Calculated properties

Calculations on NaCeP2Se6 (space group P21/c) with MS2 yield a V/N of 25.8 Å³ per atom. Measurements on NaCeP2Se6 (P21/c) find a volume of 25.52 Å³/atom (293 K, diffraction).

With DFT-r2SCAN, we obtain for Rb3Sb2Br9 (space group P-3m1, no. 164) a V/N of 37.2 Å³ per atom. Experiment gives it a volume of 37.89 Å³/atom (diffraction).

Calculations on matlockite-type lead fluorobromide with MS2, Reuss's bound, as under hydrostatic pressure yield a bulk elastic modulus of 30 GPa.

With revPBE+D3, we obtain for tetragonal thallium monoselenide (space group I4/mcm, no. 140) a V/N of 27.9 Å³ per atom. As measured, it has a volume of 28.02 Å³/atom (diffraction).